Computed values

r2SCAN+U predicts that Li4Cr2Ti3V3O16 in P1 has a formation energy per atom of -2.7 eV atom⁻¹. r2SCAN predicts that NbFeAl intermetallic in Cmcm, no. 63 has a transport spin polarisation Pt (negative for minority spin) of 0.00 %, a minimum plasma frequency over all directions of 1.80 eV, a maximum plasma frequency over all directions of 2.31 eV, a product of bulk resistivity and electron mean free path of 20.7 10⁻¹⁶ Ω m², a resistivity–mean free path product along the most favorable axis of 18.2 10⁻¹⁶ Ω m² and a ρλ along the worst axis of 26.2 10⁻¹⁶ Ω m². r2SCAN gives the (210) cubic perovskite barium thorium oxide surface (remark: perhaps lowered by a distortion) a surface energy of 0.8 J/m^2. r2SCAN predicts that the (110) surface plane of CaIrCu intermetallic in Imma, no. 74 has a surface energy of 1.4 J/m^2. r2SCAN predicts that chlorine in an interstitial position (Cl_i) in hafnium zinc nitride (Hf3Zn3N) in Fd-3m, no. 227 has a relaxation volume of one Cl interstitial of 12.9 Å3 and a Δμ_tot of the cell upon incorporation of a single Cl atom of 0.00 μB. r2SCAN gives Ca4Zr3V8WO32 in Cm, no. 8 a magnetization M of 0.0 Bohr magnetons per atom. r2SCAN gives ScPd in Pm-3m a volume per atom of 18 Å³/atom. In the lab, it shows a volume of 17.69 Å³/atom (diffraction). HSE06 predicts that sodium tetracyanidoborate (NaBC4N4) in Fd-3m, no. 227 has a volume per atom of 21 Å³/atom. r2SCAN gives a neutral missing aluminum atom (VAl) in ordered CuGa0.5Al0.5S2 in I-4, no. 82 (at the Al-rich extreme) an energy of formation of 4.5 eV. r2SCAN+rVV10 predicts that the (211) surface of SrB4 in P4/mbm has a surface energy of 1.9 J/m^2. r2SCAN+rVV10 predicts that lithium copper selenide (LiCuSe2) in Pnnm, no. 58 has a formation energy per atom of -0.6 eV atom⁻¹. r2SCAN predicts that platinum germanide (Pt3Ge) in I4/mcm, no. 140 has a formation energy per atom of -0.3 eV atom⁻¹. DD-r2SCANH with spin-orbit coupling predicts that diyttrium trisulfate (Y2(SO4)3) in R-3c, no. 167 has a DD-r²SCANH direct–fundamental gap difference Eg,dir − Eg of 0.00 eV. r2SCAN predicts that Y2NiGa intermetallic in P21/m, no. 11 has a magnetization M of 0.0 Bohr magnetons per atom. RPBE predicts that the (100) surface plane of gadolinium indium oxide (Gd3InO) in Pm-3m, no. 221 (remark: on the GdIn side of (100), next to Gd) has a dissociative chemisorption energy of N2 with fragments on neighbouring sites at the RPBE level of -2.26 eV. the study of adsorption in HSE06 (starting from r2SCAN+rVV10's structures) gives the (10-110) surface plane of lead tin telluride (Pb4SnTe5) in R-3m, no. 166 an adsorption energy E_ads of O at the HSE06 level of 2.06 eV.